Calculated properties

Within r2SCANh, Zn16Sn15O45(SeO3) in R3, rhombohedral is found to have a total magnetic moment per atom of 0.00 μB per atom.
NaCaSbO4 in Pbcn, orthorhombic was studied in r²SCAN, where its average volume per atom equals 13.7 A^3/atom.
Within HSE, Cs3Pb4CuF12 in I-42m, tetragonal is found to have an average volume per atom of 23.6 A^3/atom.
Within r2SCAN+rVV10, MgAl2Te2S2 in C2, monoclinic is found to have a shear elastic modulus of 20 GPa and an E-modulus of 52 GPa.
Al4Sn3Ta3S20 in P1 was studied in r²SCAN, where its ρ_calc equals 3.88 g/cm³, its ΔE vs. competing phases equals 96 meV per atom, its E_coh equals 4.41 eV/atom and its density of states at the Fermi level equals 0.21 per eV per atom.
Within RPBE, a (0001)-oriented surface of CoPt2Cu in R-3m, rhombohedral (remark: on the Cu side of (0001), nearest to Cu) is found to have a dissociative adsorption barrier of gas-phase O2 (RPBE) of 0.01 eV.
Within HSE, BeTe in P42/mnm, tetragonal is found to have a computed direct band gap of 2.93 eV. Measurements on BeTe (F-43m) find a smallest direct gap of 4.2 eV.
Sr4In in Pbcm, orthorhombic was studied in r²SCAN (remark: the magnetic order is undecided), where its largest atomic magnetic moment equals 0.08 μB, its saturation magnetization equals 0.05 T and its magnitude of the spin polarization at the Fermi level equals 68 %.
ScNb4Ge3 in I4/mcm was studied in r²SCAN, where its computed energy band gap equals 0.00 eV.
Within RPBE, a (0001)-oriented surface of Ta2Be17 in R-3m, rhombohedral is found to have a DFT (RPBE) adsorption energy for H* of -0.68 eV, a DFT (RPBE) adsorption energy for N* of -2.14 eV and a DFT-RPBE ΔΔE_ads(H − N) of 1.46 eV.
Within r2SCAN+rVV10, Na3AsTe3 in P213, cubic is found to have a compression modulus of 18 GPa.
Within r2SCAN+D4, Bi4Se3S3 in Pmc21 is found to have a ρ_calc of 7.24 g/cm³ and a ΔE vs. competing phases of 12 meV per atom.
A (100)-oriented surface of BaSr(O2)2 in C2/m, monoclinic was studied in band alignment in G0W0 (on r2SCAN's bands), where its G0W0 ionization potential of the most stable surface equals 6.45 eV and its G0W0 electron affinity equals 1.25 eV.
CaY4AgSiBi in Fmmm, orthorhombic was studied in GGA-PBEsol, where its compression modulus equals 61 GPa.
Within an optimally tuned hybrid with spin-orbit coupling, BaCu2SnS4 in P3121, trigonal is found to have a computed energy band gap of 1.81 eV. Measurements on it find a band gap of 1.88 eV (UV-vis diffuse reflectance).
CuSi2O5 in P-1 was studied in r2SCAN+U+rVV10, where its shear elastic modulus equals 27 GPa and its E-modulus equals 63 GPa.
The (001) surface of GaB4As5 in C2 was studied in r2SCAN+rVV10, where its ionisation energy equals 4.81 eV.
Within r²SCAN, CdBeTe2 in I-42d is found to have an average volume per atom of 28.2 A^3/atom.
Cu2GeO3 in Cc, monoclinic was studied in DD-r2SCANH with spin-orbit coupling, where its energy by which the lowest direct gap exceeds the band gap with the DD-r2SCANH functional equals 0.14 eV.
La8Ni3CoO16 in Pmma was studied in r2SCAN+U, where its total magnetic moment per atom equals 0.00 μB per atom.
A (100)-oriented surface of YZrNi2 in P21/m, monoclinic (NSP calculation) was studied in r²SCAN, where its vacuum work function equals 3.19 eV.
Within HSE, Li2ZnGeS4 in Pmn21, orthorhombic is found to have a computed energy band gap of 3.42 eV. In experiments on Li2ZnGeS4 (α, orthorhombic), the band gap is 4.07 eV.
Within a calculation of Ce³⁺'s light (PBEsol ΔSCF and a learned potential's force constants), BaSrSiO4 in P212121, orthorhombic is found to have a width of each of the two Ce³⁺ emission bands at 300 K of 220 meV.
Cs3Pt2Se4 in C2/c, monoclinic was studied in GGA-PBEsol, where its shear elastic modulus equals 8 GPa and its E-modulus equals 20 GPa.